Formula; Space group; System; Theory; Calculated Eg [eV]; observed
ordered Sc1.5Al0.5YN3; P3m1, #156; -; DFT-PBEsol; 1.40; -
Hf2ZrGeO8; C222, #21; -; DFT-PBEsol; 3.95; -
PbTi2SiO8; P3m1, #156; at 1 GPa; PBEsol0; 4.10; -
barium hafnium sulfide; P4mm, #99; using the SrHfS3 cell parameters; DFT-PBEsol; 0.51; -
MoNb2N3; P4/mmm, #123; -; DFT-r2SCAN; 0.00; -
TiTa2NbC4; Cm; +3% biaxial strain in the (010) plane, other dimensions held; DFT-PBE; 0.00; -
B12GeC2; Cm, #8; +2.4% strain applied along the [001] axis; HSE06@PBE; 2.92; -
aluminum sulfide; R-3c, #167; -; DFT (LDA); 2.35; Al2S3 (α, P61): band gap = 4.1 eV (300 K)
Fe2Co3Pt3; P-4m2; -; RPBE; 0.00; -
Ca4PSbO; I4mm, #107; using the Ca4AsSbO cell parameters; HSE06@PBE; 2.04; -
TiSiC2; P3m1, #156; -; DFT-r2SCAN; 1.08; -
2H-tungsten diselenide; -; -; GW (G₀W₀@PBE); 1.35; band gap = 1.3 eV (2H, time-resolved ARPES)